DFT results

hybrid DFT (HSE06) gives the (010) surface of AgCoF4 (Cmmm) (3.6 Å film) (remark: not the ground state) a calculated electronic band gap of 2.80 eV. r2SCAN+D3(BJ) gives 1T-niobium disulfide a lattice constant a of 3.370 Å and a c-axis lattice parameter of 5.881 Å. As measured, NbS2 (P-3m1) has a = 3.42, c = 5.938 Å (film, 293 K, synchrotron powder XRD). SOGGA predicts that B$_{\mathrm{C}}$ (next to 6 Ti) in titanium tantalum carbide (Ti$_3$TaC$_2$) (R$\bar{3}$m) (1-in-8 replacement) (remark: doubtful: it includes the strain energy of another functional's geometry) has a ΔE$_{sub}$ of 1.12 eV. DFT-PBEsol gives the Ta-Mn-Au compound Ta$_2$MnAu$_9$ (P4/mmm) a density of states N(E) averaged over approximately E$_F$ ± 0.4 eV of 1.110 states/eV per atom, a degree of spin polarisation around E$_F$ of -15.05 % and a maximum atom-resolved spin moment of 4.245 μB. hybrid DFT (HSE06) gives Sc$_{\mathrm{Y}}$ (15-fold site) in yttrium arsenide (Y$_5$As$_3$) (P6$_3$/mcm) (1-in-20 replacement) a ΔE$_{sub}$ of 0.37 eV. DFT-PBEsol gives platinum palladium silicide (PtPdSi$_2$) (P2$_1$/m) (-2% biaxial strain in the (100) plane, indexed on the ordered cell) a lattice constant a of 5.669 Å, a lattice constant b of 3.480 Å and a c-axis lattice parameter of 5.865 Å. HSE12 predicts that a (100)-oriented surface of lutetium iron germanide (LuFe$_4$Ge$_2$) (P4$_2$/mnm) (3.5 Å thick) (remark: doubtful: it includes the strain energy of another functional's geometry) has a surface energy of 1.59 J m-2. hybrid DFT (HSE06) gives a film, in (100) orientation, of Ti-Mo-Al compound TiMo$_2$Al$_2$ (~10 Å thick, indexed on the ordered crystal's axes, outermost Al replaced by Co) (remark: doubtful) a WF of 4.03 eV. DFT-PBEsol predicts that a (001)-oriented surface of In-Sn compound InSn (Pmmn) (13.4 Å thick) has a density of states N(E) averaged over approximately E$_F$ ± 0.2 eV of 0.407 states/eV per atom. GAM predicts that Va$_{\mathrm{Ru}}^{0}$ in Sc-Nb-Ru-Rh compound ScNbRuRh (F$\bar{4}$3m) (cell size N$_{atoms}$ = 32) has a density of states N(E) averaged over approximately E$_F$ ± 0.4 eV of 0.841 states/eV per atom. DFT-PBEsol gives a (100)-oriented surface of YCuBC (P4/nmm) (3.5 Å thick) a calculated electronic band gap of 0.00 eV. r2SCAN+rVV10 gives a (11$\bar{2}$0)-oriented surface of copper bismuth sulfide (CuBiS$_2$) (R$\bar{3}$m) (10.4 Å thick) a calculated minimum direct band gap of 0.732 eV. Measurements on bulk CuBiS2 (Pnma) find a band gap of 1.65 eV.